{"formula": "AlTa2O6", "sg": "P42/mnm", "xc": "HSE06, on the structure from r2SCAN", "ε_inf": 5.89}
{"formula": "AgGa₂P₅", "sg": "I-42m", "xc": "HSE06+D3", "ΔHf [eV/atom]": -0.18}
{"formula": "ordered Zr₀.₇₅Ti₀.₂₅N", "sg": "I4/mmm", "case": "spin-orbit: if heavy", "xc": "linear response in r2SCAN", "λ": 1.09}
{"formula": "CoNiBe2", "sg": "P4/mmm", "case": "(111) surface, no spin", "xc": "r2SCAN", "surface energy [J/m²]": 2.96}
{"formula": "Rb₄LiSn₈TeBr₃Cl₁₆", "sg": "P1", "xc": "HSEsol", "calculated energy gap [eV]": 3.00}
{"formula": "Hf₃Rh₂Pd₅Ag₁₀", "sg": "P4/mmm", "xc": "phonons alone in r2SCAN, at 300 K", "electronic mean free path ℓ at T = 300 K calculated with r²SCAN [nm]": 17.4}
{"formula": "SrCaN", "sg": "R3m", "xc": "PBEsol", "smallest principal value of the phonon-limited resistivity tensor at 300 K [micro-ohm cm]": 7.46, "resistivity anisotropy ρ_max/ρ_min": 11.95, "phonon-limited electrical resistivity at 77 K from the Ziman formula [micro-ohm cm]": 1.20, "phonon-limited temperature coefficient of resistivity α (300 K) [% per K]": 0.397, "Drude relaxation time at 300 K [fs]": 66.5, "PBEsol plasma energy [eV]": 2.62}
{"formula": "AgGeSbSe3", "sg": "Cc", "xc": "r2SCAN with the gap of HSE06, with independent particles", "max. principal RI (λ = 1550 nm)": 3.89}
{"formula": "Cs₅AgNi₂Al₂O₁₀", "sg": "Fmm2", "xc": "r2SCAN+U", "volumetric mass density [g cm⁻³]": 4.10}
{"formula": "disilicon tritelluride", "sg": "C2", "case": "temperature: 600, bands: hse06, carriers: electrons, doping: 19", "xc": "r2SCAN's bands fitted to HSE06's (with spin-orbit coupling)", "HSE06+SOC band gap of the bands used [eV]": 1.77}
{"formula": "CaGe(BO3)2", "sg": "R-3", "xc": "r2SCAN", "bulk modulus B [GPa]": 143}
{"formula": "FeNi₂", "sg": "I4/mmm", "xc": "r2SCAN", "net spin moment [Bohr magnetons per atom]": 1.41, "lab value": "FeNi2 (alloy, Fm-3m): saturation moment per atom = 1.444 μB (2 K, SQUID)"}
{"formula": "Ti2IrCuGe2", "sg": "I-42d", "xc": "r2SCAN", "volumetric mass density [g cm⁻³]": 8.34, "E_hull (compound itself excluded from the hull) [meV atom⁻¹]": 17, "cohesive energy (E_coh) [eV/atom]": 5.30}
{"formula": "Na2Fe4CrV5O16", "sg": "C2221", "xc": "r2SCAN+U", "net spin moment [Bohr magnetons per atom]": 0.25}
{"formula": "half-Heusler TaCoSn", "sg": "F-43m", "xc": "r2SCAN", "bulk modulus B [GPa]": 180}
{"formula": "Tl₃BiF₆", "sg": "P2₁/c", "xc": "r2SCAN", "ΔHf [eV/atom]": -2.15}
{"formula": "TaAlSi", "sg": "Cmcm", "xc": "Meep, on r2SCAN+D4", "polarization extinction ratio (PER) of the wire grid at 365 nm [dB]": 52.8, "TM transmittance of the wire-grid polarizer at 365 nm [%]": 58}
{"formula": "ZnBe₂Se₃", "sg": "Cc", "xc": "r2SCAN+rVV10", "net spin moment [Bohr magnetons per atom]": 0.00}
{"formula": "vanadium dioxide", "sg": "C2/m", "case": "(1 0 1) surface", "xc": "r2SCAN", "surface energy [J/m²]": 0.56}
{"formula": "V₂O(PO₄)", "sg": "I4₁/amd", "xc": "r2SCAN", "average volume per atom [Å^3/atom]": 11.2}
{"formula": "calcium titanium phosphate", "sg": "R-3", "xc": "r2SCAN", "bulk modulus B [GPa]": 71}
{"formula": "Lu6CrO12", "sg": "R-3", "case": "temperature: 300", "xc": "Boltzmann equation in PET-MAD, on a structure that the potential relaxed and DFT didn't", "average phonon thermal conductivity at 300 K from Boltzmann transport with an ML potential [W/mK]": 1.71, "maximum directional lattice thermal conductivity κ_lat at T = 300 K (BTE with MLIP force constants) [W/mK]": 1.97, "lowest directional lattice thermal conductivity at 300 K from the Boltzmann transport equation with a machine-learning interatomic potential [W/mK]": 1.58, "κph anisotropy ratio (max/min, 300 K, MLFF + BTE)": 1.25, "average isotopically pure lattice thermal conductivity at 300 K (BTE, machine-learning potential) [W/mK]": 1.71, "MLIP-predicted mean relative line width of the phonon modes at 300 K from the Peierls-Boltzmann equation [%]": 6.88}
{"formula": "AlSiCN", "sg": "Pmn2₁", "case": "(1 0 0) surface", "xc": "r2SCAN", "surface energy [J/m²]": 2.59}
{"formula": "2H-SnS2", "sg": "P-3m1", "xc": "r2SCAN+rVV10", "ΔHf [eV/atom]": -0.52, "lab value": "formation enthalpy = -150 kJ/mol (298 K, thermochemical tables)"}